Computed values

When Ti12In2TlSn in P-6m2, No. 187 is calculated with DFT-PBE (remark: doubtful: it includes the strain energy of another functional's geometry), the formation energy is -0.12 eV per atom.
We ran PET-OMAD-S (machine-learned potential) on Pt5GaP in P4/mmm, No. 123 and found that its formation energy is -0.48 eV per atom.
When hexagonal yttrium monoaluminate is calculated with DFT-PBE, the formation energy is -3.26 eV per atom. In the lab, YAlO3 (perovskite, Pnma) shows a formation enthalpy of -1813.4 kJ/mol (298 K).
When LiBiHf2O6 in P4/mmm, No. 123 is calculated with revPBE (remark: doubtful: it includes the strain energy of another functional's geometry), the formation energy is -2.51 eV per atom.
We ran DFT-PBEsol on TiSnSe4 in Cmmm, No. 65 and found that its formation energy is -0.55 eV per atom.
When TiWGe2Si2 in C2, No. 5 is calculated with DFT-PBE (remark: doubtful: it includes the strain energy of another functional's geometry), the formation energy is -0.21 eV per atom.
We ran DFT-PBEsol on SmS (samarium(II) sulfide) in Fm-3m, No. 225 and found that its formation energy is -2.26 eV per atom. Experimentally, it has a formation enthalpy of -430.9 kJ/mol (298 K).
We ran DFT-PBEsol on Pb4SSe2Te in Pmm2, No. 25 and found that its formation energy is -0.46 eV per atom.